Within r2SCAN, the (0001) surface of HfZr [P-6m2, No. 187] is found to have a surface energy of 1.87 J/m².
Within r2SCAN, K2NaAu2 [P4_2/mnm, No. 136] is found to have a phonon-limited resistivity at 300 K along the best direction in r2SCAN of 26.30 μΩ cm, a ratio of the highest to the lowest resistivity by direction in r2SCAN of 2.95, a phonon-limited resistivity at 77 K by Ziman's formula in r2SCAN of 11.04 μΩ cm, a rise of the phonon-limited resistivity with temperature at 300 K in r2SCAN of 0.338 % per K, a Drude lifetime of the electrons at 300 K in r2SCAN of 18.0 fs and a plasma energy in r2SCAN of 2.40 eV.
HfZrRuTe [P4/nmm] was studied in r2SCAN, where its magnetic moment equals 0.16 μB per atom.
Within r2SCAN, In3S4 [C2/m, No. 12] is found to have a logarithmic mean energy of the phonons that couple in r2SCAN of 14.7 meV, a London penetration depth without defects in r2SCAN of 75 nm, a coherence length without defects in r2SCAN of 213 nm, a spread of the superconducting gap over the Fermi surface in r2SCAN of 29 % and a product of λ and the phonons' mean square energy in r2SCAN of 210 meV².
Cs2Zn3Se4 [Ibam, No. 72] was studied in G0W0 with spin-orbit coupling, where its computed band gap equals 3.65 eV.
Within r2SCAN, SmEr9Bi2Pt2Sn7Ge2SiO42 [C2/m, No. 12] is found to have a formation energy of -2.59 eV per atom.
Sr2WO5 [Pnma] was studied in r2SCANh, where its computed band gap equals 4.20 eV. As measured, Sr2WO5 (Pna21) has a band gap of 4.0 eV (powder, UV-vis diffuse reflectance).
ScSb3Te6 [R-3m, No. 166] was studied in DD-r2SCANH with spin-orbit coupling, where its computed band gap equals 0.80 eV.
Within r2SCAN, BaBe3O4 [P-62c, No. 190] is found to have a shear modulus of 82 GPa and a Young's modulus of 207 GPa.
Within r2SCAN+rVV10, GeSiSe2 [P2_1/m, No. 11] is found to have a bulk modulus of 30 GPa.
Within r2SCAN with the gap of HSE06, with independent particles, LiCaMgPTe [P3m1, No. 156] is found to have a highest principal refractive index at 532 nm of 2.88.
ScZr2Nb5Cu4 [P4/mmm] (spin-orbit: if heavy) was studied in anisotropic Eliashberg theory in r2SCAN, where its superconducting temperature by anisotropic Eliashberg theory in r2SCAN, with any correction for spin-orbit coupling equals 9.8 K.